{"compound": "strontium monosilicide", "system": "(100)-cut slab, around 9 angstroms thick, outermost strontium swapped out for scandium", "method": "PBE", "density of states within about 0.2 eV of the Fermi level [states/eV per atom]": 1.098}
{"compound": "zinc-blende ZnSe", "system": "(110) face, 8.0 Å thin film", "method": "LDA", "electron affinity [eV]": 4.15, "experimental value": "electron affinity = 4.12 eV ((110) face, photoemission ionisation energy minus band gap)"}
{"compound": "NbS₃TeW", "space_group": "P3m1, #156", "system": "neutral missing sulfur atom (site 3 of 3), 24-atom cell, μi = μi(pure element)", "method": "PBE+D3(BJ)", "formation energy [eV]": 3.80}
{"compound": "MoNbSe₄", "space_group": "P6̄m2, #187", "system": "neutral antisite molybdenum on the niobium sublattice, 24-atom cell, μi = μi(pure element)", "method": "PBE+D3(BJ)", "formation energy [eV]": 0.53}
{"compound": "HfTiC2", "space_group": "R-3m", "system": "Ag substituting for Ti, 1 in 7", "method": "LAK", "density of states within about 0.4 eV of the Fermi level [states/eV per atom]": 0.180}
{"compound": "CoMn₂Ni", "space_group": "P4/mmm, #123", "method": "PBEsol", "remark": "without LO-TO splitting", "highest zone-center phonon frequency [cm-1]": 299}
{"compound": "ordered In₀.₅Ga₀.₅O", "space_group": "R3m, #160", "method": "PET-MAD-S 1.6+D3(BJ) (machine-learned potential)", "volume [Å³/atom]": 14.7}
{"compound": "Ga2TeSe", "space_group": "R3m", "method": "LDA", "volume [Å³/atom]": 26.3}
{"compound": "AsGa₃P₂", "space_group": "Imm2, #44", "system": "(010) face, 17.5 Å thin film", "method": "PBEsol", "surface energy [J/m2]": 0.88}
{"compound": "O₈TaTiV₂", "space_group": "P2/m, #10", "method": "PBEsol", "formation energy [eV/atom]": -2.72}
{"compound": "W2MoS4Se2", "system": "sheet", "method": "r2SCAN", "lattice constant a [Å]": 3.230, "lattice constant b [Å]": 16.76, "height between the outermost atoms [Å]": 3.357}
{"compound": "AlInPSb", "space_group": "Pmm2", "system": "neutral P-on-Al antisite, 32-atom cell, from the pure elements", "method": "PBE+D3", "remark": "doubtful: it includes the strain energy of another functional's geometry", "formation energy [eV]": 1.80}
{"compound": "β-brass (CuZn)", "space_group": "Pm3̄m, #221", "method": "PW91", "theoretical band gap [eV]": 0.00, "experimental value": "band gap = 0 eV (metallic, no gap)"}
{"compound": "S₂Se₂SnZr", "space_group": "P2/m, #10", "system": "nanosheet, layer count 1", "method": "rev-vdW-DF2", "formation energy [eV/atom]": -0.80}
{"compound": "PtS₄Sn", "space_group": "C2/m, #12", "method": "r²SCAN+D3(BJ)", "lattice constant a [Å]": 12.86, "lattice constant b [Å]": 3.599, "lattice constant c [Å]": 6.226, "density [g/cm³]": 5.795, "mean distance to the nearest neighbour [Å]": 2.422, "β of the conventional cell [°]": 118.4}
{"compound": "GeMoSi₃W", "space_group": "Amm2, #38", "system": "neutral antisite tungsten on the germanium sublattice, 36-atom cell, μi = μi(pure element)", "method": "PET-OMat-S (machine-learned potential)", "formation energy [eV]": 2.02}
{"compound": "AuCeSn", "space_group": "P6₃mc, #186", "method": "PBEsol", "density of states within about 0.4 eV of the Fermi level [states/eV per atom]": 1.673, "spin polarisation near the Fermi level [%]": 79.79, "largest spin moment on one atom [μB]": 0.855}
{"compound": "CdHgSTe", "space_group": "P2", "system": "P substituting for Te (next to 2 Cd and 2 Hg), 1 in 6", "method": "PBE+D4", "remark": "doubtful: it includes the strain energy of another functional's geometry", "substitution energy [eV]": 1.16}
{"compound": "CoNiSi₄", "space_group": "R3̄m, #166", "system": "(112̄0) face, 7.5 Å thin film", "method": "PBE", "remark": "doubtful: it includes the strain energy of another functional's geometry", "surface energy [J/m2]": 1.43}
{"compound": "AuPt", "space_group": "P4/mmm, #123", "method": "RPBE", "remark": "doubtful", "density of states within about 0.4 eV of the Fermi level [states/eV per atom]": 0.823}
{"compound": "fcc cobalt", "system": "(111) face, 4.0 Å thin film", "method": "LDA", "net magnetic moment [μB/atom]": 1.63}
{"compound": "ZnCl2", "space_group": "I-42d", "method": "HSE06@PBE", "theoretical band gap [eV]": 5.56}
{"compound": "C₃NbTa₂", "space_group": "I4/mmm, #139", "method": "PBE", "density of states within about 0.2 eV of the Fermi level [states/eV per atom]": 0.287}
{"compound": "ordered LiBr₀.₇₅Cl₀.₂₅", "space_group": "Pm3̄m, #221", "system": "sulfur-for-bromine substitution, 1 out of 12", "method": "PBE", "substitution energy [eV]": 2.65}
{"compound": "TiNbSiGe", "space_group": "Cm", "system": "(010) surface, 5.4 Å film", "method": "revPBE", "density of states within about 0.2 eV of the Fermi level [states/eV per atom]": 0.579}
{"compound": "Al₂In₂N₃P", "space_group": "Pmm2, #25", "method": "r²SCAN+D3(BJ)", "density of states within about 0.4 eV of the Fermi level [states/eV per atom]": 0.059}
{"compound": "ordered HfS₁.₅Se₀.₅", "space_group": "P3m1, #156", "system": "arsenic-for-sulfur substitution (site 3 of 3), 1 out of 12", "method": "r²SCAN+D3(BJ)", "lattice constant a [Å]": 3.665, "lattice constant c [Å]": 11.85, "mean distance from the doped site to its 3 nearest neighbours [Å]": 2.632, "change in volume per atom [%]": -0.457}
{"compound": "B₃NP₂", "space_group": "Cmc2₁, #36", "method": "PBE", "volume [Å³/atom]": 9.7}
{"compound": "Al₅CoNi₄", "space_group": "P4/m, #83", "method": "PBE", "formation energy [eV/atom]": -0.64}
{"compound": "HfSe₄Sn", "space_group": "C2/m, #12", "system": "nanosheet, layer count 1", "method": "LDA", "remark": "doubtful: it includes the strain energy of another functional's geometry", "formation energy [eV/atom]": -0.71}
{"compound": "9R-zinc sulphide", "system": "neutral oxygen interstitial, supercell size: 24 atoms", "method": "LDA", "theoretical widest gap near the Fermi level [eV]": 2.087, "theoretical gap between filled and empty levels [eV]": 2.087, "experimental value": "undoped ZnS (zincblende, F-43m): band gap = 3.7 eV (300 K)"}
{"compound": "S₂Se₄Sn₃", "space_group": "P3m1, #156", "method": "r²SCAN+D3(BJ)", "lattice constant a [Å]": 3.770, "lattice constant c [Å]": 18.48}